DFT results

crystal	symmetry	theory	remark	shear modulus (isotropic average) [GPa]	tensile modulus (isotropic) [GPa]	isotropic Poisson ratio ν	elastic stiffness coefficient c11 [GPa]	elastic stiffness coefficient c12 [GPa]	elastic stiffness coefficient c13 [GPa]	measured
rock-salt NaCl	Fm-3m	vdW-DF-cx	-	15.5	38.4	0.237	54.7	9.2	9.2	shear modulus 14.69 GPa (polycrystal, 298 K, compacted fine pure powder), Young's modulus 40 GPa (polycrystal, hot forged), Poisson's ratio 0.25 (rock salt), C11 49 GPa (rock-salt, 298 K), C12 12.4 GPa (single crystal, 298 K, adiabatic)
cadmium selenochromite spinel	-	rev-vdW-DF2	-	24.1	65.0	0.346	91.1	60.2	60.2	-
hexagonal Re2C	P63/mmc, hexagonal	BLYP	-	232	572	0.233	640	195	181	-
L12 scandium trialuminide	Pm-3m, cubic	SCAN	-	74.5	176	0.184	195	42.2	42.2	shear modulus 68 GPa, Young's modulus 166 GPa (L1_2, 298 K), Poisson's ratio 0.201
matlockite-type SrClF	P4/nmm	B3LYP	-	22.9	59.3	0.292	84.6	25.0	37.0	C11 93.8 GPa (ultrasonic and Brillouin scattering), C12 29.6 GPa (ultrasonic and Brillouin scattering)
C15 NbCr2	Fd-3m	BLYP	-	42.6	120	0.405	256	186	186	shear modulus 79.6 GPa (experiment quoted from Chu et al. 1995), Young's modulus 214.1 GPa (experiment quoted from Chu et al. 1995), Poisson's ratio 0.34 (experiment quoted from Chu et al. 1995)
NaCrSi2O6 pyroxene	-	PBEsol	-	71.9	180	0.256	218	91.6	60.0	-
zircon-type erbium vanadate	-	revPBE	-	49.5	131	0.322	217	43.0	80.7	C11 256.6 GPa (Brillouin scattering), C12 53 GPa (Brillouin scattering), C13 79 GPa (Brillouin scattering)
NaClO3	P213	r2SCAN0	-	16.6	42.3	0.276	60.5	16.8	16.8	shear modulus 13.8 GPa (cubic, 298 K, Hill average of single-crystal constants, ultrasonic pulse), Poisson's ratio 0.277 (cubic, 298 K, Hill average of single-crystal constants, resonance), C11 49.2 GPa (cubic, single crystal, 298 K), C12 14.1 GPa (single crystal, 293 K, ultrasonic)
tetragonal calcium wolframate	-	MS2	-	35.1	92.1	0.312	145	65.9	46.8	shear modulus 37 GPa, Young's modulus 96 GPa, Poisson's ratio 0.31 (tetragonal, 293 K, Hill average of single-crystal elastic constants), C11 143 GPa (single crystal, 293 K), C12 61 GPa (scheelite, single crystal, 298 K), C13 50.4 GPa (single crystal, 293 K)
zinc-blende cadmium monosulfide	F-43m, cubic	PBE	-	17.5	47.4	0.352	66.5	46.8	46.8	CdS (P63mc): shear modulus 15 GPa; CdS (hexagonal, P63mc): Young's modulus 42 GPa (293 K, polycrystal average from single-crystal data), Poisson's ratio 0.38 (293 K, polycrystal average from single-crystal data)
chalcopyrite cadmium germanium diarsenide	-	vdW-DF3-opt2	-	27.2	70.2	0.291	82.6	43.1	44.7	shear modulus 28 GPa, Young's modulus 74 GPa, Poisson's ratio 0.32, C11 94.5 GPa (tetragonal, single crystal, 298 K), C12 59.6 GPa (chalcopyrite, single crystal, 290 K, ultrasonic wave velocity), C13 59.7 GPa (chalcopyrite, single crystal, 290 K, ultrasonic wave velocity)
cubic perovskite strontium metagermanate	-	B3LYP	-	125	303	0.216	299	118	118	-
fluorite calcium difluoride	-	LDA	-	47.3	123	0.298	186	59.1	59.1	shear modulus 42.8 GPa (295.5 K, Hill average of single-crystal constants), Young's modulus 96.5 GPa (single crystal), Poisson's ratio 0.29 (fluorite, isotropic polycrystal average), C11 164.2 GPa (298 K, adiabatic), C12 44.96 GPa (single crystal, 273.1 K)
3C-metallic silver	-	revPBE+D3	-	39.5	107	0.349	145	104	104	shear modulus 28 GPa (fcc), Young's modulus 81 GPa (fcc, 293 K), Poisson's ratio 0.38 (fcc), C11 124 GPa (single crystal, 300 K), C12 93 GPa (cubic, single crystal, 298 K, adiabatic)
MnSiO3	P21/c	PBE+D3	D3 may have made this false	40.3	104	0.290	128	53.6	57.8	-
barite (barium sulphate)	-	r2SCAN+D3	-	21.9	58.7	0.341	102	55.7	35.7	shear modulus 23.8 GPa (barite, isotropic polycrystalline average), Young's modulus 57.8 GPa (barite, polycrystal, natural massive barite), Poisson's ratio 0.33 (barite)
AlB2-type hafnium diboride	P6/mmm, hexagonal	r2SCAN	-	253	575	0.134	623	66.3	129	shear modulus 228 GPa, Young's modulus 581 GPa (polycrystal, 97.2% dense, micro-indentation at 3 N), Poisson's ratio 0.12 (AlB2 type)
kagome-staircase nickel orthovanadate	-	AM05	-	65.5	171	0.303	225	100	98.8	-
hexagonal elemental thallium	P63/mmc, hexagonal	revTPSS	-	8.06	22.5	0.398	44.5	34.7	27.9	shear modulus 2.71 GPa, Young's modulus 8 GPa (298 K), Poisson's ratio 0.45 (α-Tl, hcp), C11 41.9 GPa (hexagonal, single crystal, 298 K), C12 36.6 GPa (hexagonal, single crystal, 298 K), C13 29 GPa (hexagonal, single crystal, 298 K, adiabatic)
monoclinic lanthanum calcium oxoborate	Cm, monoclinic	rev-vdW-DF2	-	39.5	105	0.324	153	65.2	81.8	-
orthorhombic titanium(III) oxide chloride	Pmmn, orthorhombic	r2SCAN+D4	-	25.1	61.3	0.223	83.6	27.0	15.3	-
rock-salt PbTe	Fm-3m	HSEsol	-	28.9	71.8	0.241	129	4.7	4.7	shear modulus 21.1 GPa (rock salt, ultrasonic sound velocity), Young's modulus 54.1 GPa (rock salt, ultrasonic sound velocity), Poisson's ratio 0.28 (rock salt, ultrasonic sound velocity), C11 105.3 GPa (single crystal, 300 K), C12 7.7 GPa (altaite, 298 K)
huanzalaite (magnesium wolframate)	-	MS2	-	67.9	177	0.303	228	103	104	-